Computed values

[PBE+D3] epsilon-Ag3Sn [Pmmn], (100) surface, 4.9 Å film: density of states N(E) averaged over approximately E_F ± 0.2 eV = 0.544 states/eV per atom
[PBEsol] TiMoN2 [P3m1], neutral N vacancy (site 2 of 4), 32-atom cell, from the pure elements: ΔE_f = 2.2 eV
[PET-OMat-S (machine-learned potential)] rocksalt LiF, neutral Li-site vacancy, 54-atom cell, Li-rich: ΔE_f = 5.0 eV
[PET-MAD-S 1.6+D3(BJ) (machine-learned potential)] NaCuO2 [C2/m], (010) surface, 5.5 Å film: surface formation energy = 2.4 J m-2
[r2SCAN] GeSiCSn [Cm]: density of states N(E) averaged over approximately E_F ± 0.4 eV = 0.108 states/eV per atom
[PET-OMat-S (machine-learned potential)] Rb₂PbCl₆ [Fm3̄m, #225], neutral Rb-site vacancy, 36-atom cell, from the pure elements (remark: doubtful: the cell's symmetry or starting geometry may have kept it from a lower structure): ΔE_f = 5.0 eV
[PBE+D3(BJ)] HfSSe [Pm, #6]: length of lattice vector a = 6.332 Å, b-axis length = 3.663 Å, cell length c = 11.86 Å, β (conventional cell) = 90.14 degrees
[LDA] CdZn₄S₅(1 0 0) slab [I4̄m2, #119], 3.9 Å film: ionization energy = 6.2 eV
[PBE+D3(BJ)] Al₃InB₂P₂As₄ [C2, #5] (remark: doubtful: it includes the strain energy of another functional's geometry): heat of formation = -0.1 eV/atom
[GFN1-xTB (tight binding)] Ga₂Al₂AsP₃ [Pm, #6]: atomic volume = 22 Å³/atom
[PBEsol] Zn₃SSeTe(112̄0) slab [P3m1, #156], 8.2 Å film (remark: doubtful: it includes the strain energy of another functional's geometry): surface formation energy = 0.3 J m-2
[PBE+D3(BJ)] BaCO₃(0 0 1) slab [Pnma, #62], 13.3 Å film: calculated bandgap energy = 3.5 eV
[PBEsol] BiTiO₃ [R3̄c, #167]: density = 8.493 g cm⁻³, average nearest-neighbour interatomic distance = 2.088 Å, length of lattice vector a = 5.712 Å, cell length c = 12.66 Å, mean nearest-neighbour (NN) distance of titanium for a coordination number of 6 = 2.013 Å
[AM05] GeSi11 [Cm], neutral Si interstitial, 36-atom cell, Si-rich (remark: doubtful): ΔE_f = 2.7 eV
[GFN1-xTB (tight binding)] 2H-InAs: atomic volume = 28 Å³/atom [measured: InAs (F-43m): volume 27.79 Å³/atom (diffraction)]
[LDA] BiInSe3 [R3m], sheet, 2 layers (remark: doubtful): electron affinity (EA) = 4.8 eV
[HSE06@PBE] AlBN₂(0 1 0) slab [Cm, #8], 5.4 Å film: electron affinity (EA) = 2.6 eV
[LDA] GeSe₂O₆(0 1 0) slab [P2₁/c, #14], 7.0 Å film (remark: doubtful: it includes the strain energy of another functional's geometry): surface formation energy = 0.9 J m-2
[HSE06] ThPdSn(1 1 0) slab [F4̄3m, #216], 9.5 Å film: ionization energy = 3.7 eV
[PET-OMat-S (machine-learned potential)] NbWAlC [P6₃mc, #186], neutral Al-on-W antisite, 32-atom cell, from the pure elements: ΔE_f = 0.7 eV
[PBE] SrRuO₃ [Imma, #74], Cl on the O site (4-fold site), 16.7% Cl: length of lattice vector a = 5.878 Å, b-axis length = 8.081 Å, cell length c = 5.878 Å, mean dopant-site bond length (CN = 2) = 2.401 Å, relative change in mean atomic volume = 11.95 %
[PBEsol] ThB6 [Pm-3m], Hf substituting for Th, 1 in 4 (remark: doubtful): substitution energy = 3.2 eV
[HSE06] BiSbSeS₂, nanosheet: calculated bandgap energy = 1.2 eV
[LDA] Mo₆GaAl [Pm3̄, #200]: density of states N(E) averaged over approximately E_F ± 0.4 eV = 0.434 states/eV per atom